Calculated properties

| Compound | Space group | Method | Volume per atom [A^3/atom] | experiment |
|---|---|---|---|---|
| orthorhombic SnSb | Immm | PET-OMAD-S (machine-learned potential) | 28.1 | SnSb (Fm-3m): volume = 28.79 Å³/atom (diffraction) |
| trigonal NiRu2Al3 | P-3m1 | MACE-MPA-0 (machine-learned potential) | 13.1 | - |
| orthorhombic Al3GaSb3Bi | Pmm2 | PET-MAD-S 1.6 (machine-learned potential) | 30.1 | - |
| monoclinic BaBiO3 | C2/m | MACE-MPA-0 (machine-learned potential) | 17.2 | volume = 16.42 Å³/atom (diffraction) |
| PdNiGe | Pmn21 | MACE-MPA-0 (machine-learned potential) | 13.8 | - |
| rock-salt BaS | - | DFT (PBE) | 33.6 | volume = 32.58 Å³/atom (diffraction) |
| CsRbPdBr5Cl | Imm2 | PET-OMAD-S+D3(BJ) (machine-learned potential) | 28.4 | - |
| cubic Al3BP4 | P-43m | r2SCAN meta-GGA | 18.1 | - |
| hexagonal TiCoSi | P-62m | DFT (PBE) | 13.0 | - |
| orthorhombic AuCuCd2Pb2 | F222 | DFT (PBE) | 23.1 | - |
| trigonal Hf3SnSe8 | P-3m1 | PBE+D3(BJ) | 24.8 | - |
| FeB4 | Pnnm | DFT (PBEsol) | 7.1 | volume = 7.28 Å³/atom (diffraction) |
| monoclinic Ta7NbC2N2 | Pm | DFT (PBEsol) | 13.4 | - |
| cubic TaWMo2 | Fm-3m | DFT (PBEsol) | 15.9 | - |
| rhombohedral W4Se7S | R3m | PBE+D3(BJ) | 19.6 | - |
| monoclinic Pd2HgCoO4 | C2/m | PET-OMAD-S (machine-learned potential) | 12.8 | - |
| hawleyite (CdS) | - | MACE-MPA-0+D3(BJ) (machine-learned potential) | 25.3 | volume = 24.81 Å³/atom (diffraction) |
| B2 MgSc | Pm-3m | MACE-MPA-0 (machine-learned potential) | 23.2 | - |
| cubic NaO3Br | P213 | DFT (PBEsol) | 15.0 | volume = 15.09 Å³/atom (diffraction) |
| trigonal Y2ScTl9 | P-3m1 | MACE-MPA-0 (machine-learned potential) | 26.8 | - |
| Pd6Pt2GeSi7 | Pm | PET-MAD-S 1.6 (machine-learned potential) | 15.0 | - |
| monoclinic Sn2TeS2Se | Cm | PBE+D3(BJ) | 25.4 | - |
| half-Heusler ScAuSn | - | PET-OMat-S (machine-learned potential) | 23.0 | volume = 22.04 Å³/atom (diffraction) |
| tetragonal TiRuNiAl | P4mm | DFT (PBE) | 13.6 | - |